Computed values

In5GaP3As3 (No. 8) / DFT (LDA) (remark: doubtful: the gap is so narrow that the bands may be crossed or inverted) / calculated smallest valence-to-conduction band gap at the same k-point 0.099 eV
Mg5PbSSe5 (No. 146) / GW (G0W0@r2SCAN) / calculated smallest valence-to-conduction band gap at the same k-point 3.506 eV
KGaSe2 (No. 122) / DD-r2SCANH / calculated smallest valence-to-conduction band gap at the same k-point 3.340 eV
InAlS2 (No. 8) / sX-LDA / calculated smallest valence-to-conduction band gap at the same k-point 1.240 eV
CCl2F3I (No. 64), ε_[001] = +1.2%, uniaxial / HSE06+D3(BJ) / calculated smallest valence-to-conduction band gap at the same k-point 3.297 eV / hole effective mass (harmonic mean over directions) 1.345 mₑ
strontium orthogermanate (Sr2GeO4) (No. 40) / DFT-HSE06 / calculated smallest valence-to-conduction band gap at the same k-point 4.940 eV
Cd3ZnSSe3 (No. 156), ε_[1-100] = +0.75%, uniaxial / DFT-PBEsol / calculated smallest valence-to-conduction band gap at the same k-point 0.487 eV
Al4SnGeTe2 (No. 82), ε_[110] = +2.4%, uniaxial / DFT-HSE06 / calculated smallest valence-to-conduction band gap at the same k-point 1.376 eV / hole effective mass (harmonic mean over directions) 0.226 mₑ / energy difference ΔE with respect to the unstrained lattice 3.866 meV atom⁻¹ / uniaxial stress (tension positive) 1.778 GPa
Sr2B2SiO7 (No. 113) / SCAN / calculated smallest valence-to-conduction band gap at the same k-point 5.882 eV
Cd4Hf3SnO12 (No. 2), ε_[001] = -3%, uniaxial / DFT-HSE06 / calculated smallest valence-to-conduction band gap at the same k-point 3.796 eV / median of the energy distribution of optical transitions 9.833 eV
TlC4O2F2 (No. 2), ε_[010] = +1.5%, uniaxial / B3PW91 / calculated smallest valence-to-conduction band gap at the same k-point 4.469 eV
LaHAt2 (No. 160), using the LaFAt2 cell parameters / HSE06+D3 / calculated smallest valence-to-conduction band gap at the same k-point 3.680 eV / G_H 8.56 GPa / VRH Young's modulus 21.11 GPa / c11 54.90 GPa / c12 12.13 GPa / c13 2.15 GPa
AsS2 (C2/m), +2% uniaxial strain along [010], other dimensions held / HSE06+D3 / calculated smallest valence-to-conduction band gap at the same k-point 2.245 eV / hole effective mass (harmonic mean over directions) 0.395 mₑ / energy difference ΔE with respect to the unstrained lattice 2.524 meV atom⁻¹ / uniaxial stress (tension positive) 1.759 GPa
α-N (Pa-3), -2.4% uniaxial strain along [110] / HSE06+D3(BJ) / calculated smallest valence-to-conduction band gap at the same k-point 9.381 eV; vs measured: N2 (Pa-3): optical gap 8.5 eV (film, 6 K, VUV absorption)
wurtzite-derived zinc silicon nitride, +5.4% shear deformation between [100] and [010] / v2-sregTM / calculated smallest valence-to-conduction band gap at the same k-point 3.619 eV
Cs2K2Zn4Sb3P (No. 8), ε_[001] = +0.8%, uniaxial / DFT-HSE06 / calculated smallest valence-to-conduction band gap at the same k-point 0.743 eV / energy difference ΔE with respect to the unstrained lattice 0.421 meV atom⁻¹ / uniaxial stress (tension positive) 0.576 GPa
C8H6N2O2S4 (No. 2), P = 6 GPa / DFT (LDA) / calculated smallest valence-to-conduction band gap at the same k-point 0.632 eV
ZrSnPtSe6 (No. 146), P = 1 GPa / HSEsol / calculated smallest valence-to-conduction band gap at the same k-point 1.541 eV
C6H4Br2S (No. 14), P = 1 GPa / HSE06+D3 / calculated smallest valence-to-conduction band gap at the same k-point 3.529 eV / hole effective mass (harmonic mean over directions) 2.058 mₑ
C18H10Cl2O2S2 (P-1), at 4 GPa / r2SCAN50 / calculated smallest valence-to-conduction band gap at the same k-point 4.170 eV; vs measured: C18H10Cl2O2S2 (P-1) at ambient pressure: optical gap 2.08 eV (295 K, optical spectroscopy)
Ti2F3Br3 (No. 38) / r2SCAN+D3(BJ) / calculated smallest valence-to-conduction band gap at the same k-point 0.696 eV
H2TeNF5 (No. 4), P = 1.5 GPa / GW (G0W0@HSE06) / calculated smallest valence-to-conduction band gap at the same k-point 7.018 eV
BaCaScNbO6 (No. 146), using the BaSrScNbO6 cell parameters / DFT-HSE06 / calculated smallest valence-to-conduction band gap at the same k-point 4.727 eV / hole effective mass (harmonic mean over directions) 2.994 mₑ
Mg2PbCl6 (No. 162), under biaxial strain of +3% in the (0001) plane / DFT-PBEsol / calculated smallest valence-to-conduction band gap at the same k-point 4.010 eV
tin(II) bromide (SnBr2) (No. 62) / GW (G0W0@r2SCAN) / calculated smallest valence-to-conduction band gap at the same k-point 3.611 eV; vs measured: band gap 3.4 eV
Na2ZrSeO6 (No. 148), under biaxial strain of -1% in the (0001) plane / GLLB-SC / calculated smallest valence-to-conduction band gap at the same k-point 4.250 eV
ZrTi3Se12 (Cm), +1% uniaxial strain along [100] / vdW-DF-cx (remark: doubtful: the gap is so narrow that the bands may be crossed or inverted) / calculated smallest valence-to-conduction band gap at the same k-point 0.160 eV
beta-Li3TaO4 (C2/c), at 10 GPa / DFT-HSE06 / calculated smallest valence-to-conduction band gap at the same k-point 6.124 eV; vs measured: Li3TaO4 (C2/c) at ambient pressure: smallest direct gap 4.85 eV (diffuse reflectance)
MgCd3SeTe3 (No. 156) / DFT-r2SCAN / calculated smallest valence-to-conduction band gap at the same k-point 1.031 eV
high quartz (silica) / rSCAN / calculated smallest valence-to-conduction band gap at the same k-point 6.386 eV; vs measured: SiO2 (P42/mnm): optical gap 8.75 eV (single crystal, 290 K, optical absorption threshold)
LaLuV2O8 (No. 119), -2.4% biaxial (100) strain at constant perpendicular cell length / DFT-HSE06 / calculated smallest valence-to-conduction band gap at the same k-point 4.591 eV
KAgC2N2 (No. 166), ε_[1-100] = -1%, uniaxial / DFT-HSE06 / calculated smallest valence-to-conduction band gap at the same k-point 4.753 eV